GGA-PBE predicts that HfZr2N3 (space group Immm, #71) (fixed Zr2TiN3 cell) has an average DOS within approximately ±0.2 eV of the Fermi level of 0.307 states/eV per atom, a direction-averaged Drude plasma frequency of 8.392 eV and a directionally averaged resistivity–mean free path product of 7.075 10⁻¹⁶ Ω m².
In experiments on unstrained AgCr2Te4 (Fd-3m), the volume is 26.25 Å³/atom (diffraction). GGA-PBEsol predicts that AgCr2Te4 (space group Fd-3m, #227) ((001) plane strained biaxially by +1%) has a volume of 25.8 A^3/atom.
PET-OMAD-S (machine-learned potential) predicts that Cu12As4S13 tennantite ((001) plane strained biaxially by -1%) has a total energy per atom referenced to zero strain of 0.961 meV/atom and an average in-plane normal stress (+ tensile, − compressive) of -0.867 GPa.
optB88-vdW predicts that defect chalcopyrite zinc selenogallate has a volume of 25.3 A^3/atom.
Measurements on BiRbCs2F6 (Fm-3m) find a volume of 22.96 Å³/atom (diffraction). PET-OMAD-S (machine-learned potential) predicts that BiRbCs2F6 (space group Fm-3m, #225) has a volume of 23.4 A^3/atom.
LDA gives HfSnSiO6 (space group P2, #3) a calculated minimum vertical band gap of 3.456 eV.
r²SCAN gives TiSn2PtSe8 (space group C2/m) (remark: doubtful: the gap is so narrow that the bands may be inverted) a hole effective mass mh* harmonically averaged over directions of 0.534 m_0.
LDA predicts that WTaN2 (space group P-6m2, #187) has a volume of 10.2 A^3/atom.
HSE06@PBE predicts that ordered WS0.5Se1.5 (space group C2/m, #12) (shear strain of +4.5% between the [010] and [100] directions) has a calculated E_gap of 1.35 eV.
HSE predicts that Hf2CS2 (space group I4/mmm) has a calculated E_gap of 0.00 eV.
vdW-DF-C09 predicts that Ca3AsSb (space group Pm-3m, #221) (remark: without LO-TO splitting) has a highest optical phonon frequency at Γ of 319 cm^-1.
SevenNet-l3i5 (machine-learned potential) gives Si4GeC3 (space group P-43m, #215) a volume of 12.9 A^3/atom.
PET-OMAD-S (machine-learned potential) predicts that Zn2Ag2Sr (space group I4/mmm, #139) has a lowest optical phonon frequency at Γ (imaginary shown as negative) of 53.75 cm^-1.
PBE+U predicts that Sb4FeAl7O18 (space group P2) has a net spin moment of 0.17 μB per atom.
LDA gives SrCaHf2O6 (space group I-42m) an electron band mass of 0.87 m_0.
r²SCAN predicts that KTaO3 (space group Pm-3m) (-3% uniaxial strain along [111]) (remark: doubtful) has a hole effective mass mh* harmonically averaged over directions of 1.481 m_0.
EAM (force field) predicts that Au3Ni5 (space group I4/mmm, #139) (remark: without LO-TO splitting) has a highest optical phonon frequency at Γ of 225 cm^-1.
GGA-PBEsol predicts that Ni6PtCo3Fe2 (space group Pm, #6) ((010) plane strained biaxially by -2%) has a net spin moment of 1.17 μB per atom.
PBE+D3(BJ) gives ordered SnSSe0.5Te0.5 (space group P3m1, #156) a (ρλ)_c of 121.9 10⁻¹⁶ Ω m².
GGA-PBEsol predicts that RuCo (space group R-3m) (+1.8% shear strain between [11-20] and [1-100]) (remark: not the ground state) has a net spin moment of 0.44 μB per atom.
GGA-PBEsol predicts that SrCaZrMnO6 (space group Pmmm) has a density of 5.041 g/cm³, a mean nearest-neighbour distance of 2.079 Å, an a-axis length of 4.007 Å, a b-axis length of 5.508 Å, a unit-cell parameter c of 5.521 Å and an average nearest-neighbor distance at the 6-coordinate Zr site of 2.031 Å.
SevenNet-l3i5 (machine-learned potential) gives Zn2HgO3 (space group Cm, #8) (remark: without LO-TO splitting) a highest optical phonon frequency at Γ of 521 cm^-1.
PET-OMat-S (machine-learned potential) predicts that NbTi3ZrN5 (space group I4mm, #107) has a lowest optical phonon frequency at Γ (imaginary shown as negative) of 107.2 cm^-1.
GGA-PBE gives Al11NiTa4 (space group C222, #21) ((001) plane strained biaxially by +1%) an average DOS within approximately ±0.4 eV of the Fermi level of 0.373 states/eV per atom.
RPBE predicts that C15 HfNi2 (space group Fd-3m) has an average DOS within approximately ±0.2 eV of the Fermi level of 0.622 states/eV per atom.
GGA-PBE gives ordered AlSb0.5As0.5 (space group P3m1, #156) (fixed Ga2SbAs cell) a mean nearest-neighbour distance of 2.551 Å and an average nearest-neighbor distance at the 4-coordinate Al site of 2.598 Å.
In the lab, IrGa (Pm-3m) shows a volume of 13.55 Å³/atom (diffraction). r²SCAN predicts that CsCl-type IrGa (space group Pm-3m) has a volume of 13.9 A^3/atom.
GGA-PBEsol predicts that ordered W0.5Mo0.5N (space group P-6m2, #187) ((0001) plane strained biaxially by +2.4%) has an a-axis length of 2.900 Å, a unit-cell parameter c of 22.43 Å, a density of 12.52 g/cm³, a mean nearest-neighbour distance of 2.174 Å, a shortest bond length from N to its first coordination sphere of 2.165 Å and a longest N–X distance (X = first-shell neighbor) of 2.202 Å.
GGA-PBEsol gives Zn2HfGeO6 (space group R3) (at 4 GPa) an a-axis length of 5.120 Å, a unit-cell parameter c of 13.67 Å, a density of 7.671 g/cm³ and a mean nearest-neighbour distance of 1.929 Å.
r²SCAN predicts that AlCuNi (space group Cm, #8) (+2.4% [001] uniaxial strain) has a calculated E_gap of 0.00 eV.
r2SCAN+rVV10 predicts that HfGeTi2O8 (space group Pmm2, #25) has a hole effective mass mh* harmonically averaged over directions of 2.170 m_0.
GGA-PBEsol predicts that orthorhombic PtSi (space group Pnma) (-1.5% biaxial strain in the (001) plane) has a longest Si–X distance (X = first-shell neighbor) of 2.811 Å and a (001) out-of-plane strain of 1.515 %.